First-principles data

According to PBE+D3, a Ga substitutional on Si (Ga<sub>Si</sub>) in ordered Zn<sub>0.5</sub>Cd<sub>0.5</sub>Ge<sub>0.5</sub>Si<sub>0.5</sub>O<sub>3</sub> [R3, no. 146] (1 out of 4) has a theoretical widest gap near the Fermi level of 2.317 eV and a theoretical gap between filled and empty levels of 0.000 eV.

Experimentally, ZnS (sphalerite, F-43m) has a band gap of 3.6 eV (at Γ). According to RPBE, ZnS [P3m1, no. 156] has a theoretical widest gap near the Fermi level of 2.320 eV and a theoretical gap between filled and empty levels of 2.320 eV.

At the HSE06@PBE level, a neutral Se monovacancy (V<sub>Se</sub>) (2-fold site) in LiPSe<sub>2</sub> [Cc, no. 9] (+2.4% biaxial strain in the (100) plane of the ordered structure, 32-atom supercell) shows a theoretical widest gap near the Fermi level of 1.653 eV and a theoretical gap between filled and empty levels of 1.653 eV.

In experiments on undoped NaF (Fm-3m), the optical gap is 10.6 eV (lowest absorption peak). According to DFT-PBEsol, Ag substituting for Na in rock-salt NaF [Fm-3m] (1 in 16) has a theoretical widest gap near the Fermi level of 3.152 eV and a theoretical gap between filled and empty levels of 3.152 eV.

At the GFN1-xTB (tight binding) level, a freestanding sheet of WS<sub>2</sub> shows a theoretical widest gap near the Fermi level of 2.160 eV and a theoretical gap between filled and empty levels of 2.160 eV.

According to DFT-HSE06, ordered In<sub>0.5</sub>Al<sub>0.5</sub>As<sub>0.75</sub>P<sub>0.25</sub> [Fmm2, no. 42] has a theoretical widest gap near the Fermi level of 1.690 eV and a theoretical gap between filled and empty levels of 1.690 eV.

Measurements on Cu2ZnGeSe4 (I-4) find a band gap of 1.38 eV (powder, diffuse reflectance). At the AM05 level, kesterite Cu<sub>2</sub>ZnGeSe<sub>4</sub> shows a theoretical widest gap near the Fermi level of 0.233 eV and a theoretical gap between filled and empty levels of 0.156 eV.

According to PBEsol0, BiSb3Se2Te4 [Cm] has a theoretical widest gap near the Fermi level of 0.702 eV and a theoretical gap between filled and empty levels of 0.702 eV.